Formula  Symmetry  measured  Theory  Remark  Result
LaRh$_2$Si$_2$N  No. 139  -  linear response in PBEsol  -  λ 0.52
tetragonal scheelite bismuth vanadate  No. 88  -  hybrid DFT (HSE06)  -  calculated smallest valence-to-conduction band separation at the same k-point 3.34 eV
SmN  Fm-3m  SmN (Fm-3m): smallest direct gap = 1.27 eV (film, 295 K, reflection and transmission)  hybrid DFT (HSE06)  4f levels left out  calculated smallest valence-to-conduction band separation at the same k-point 0.84 eV
beta-copper(I) tetraiodomercurate(II)  No. 121  -  r²SCAN+D4  -  effective mass of electrons 0.29 mₑ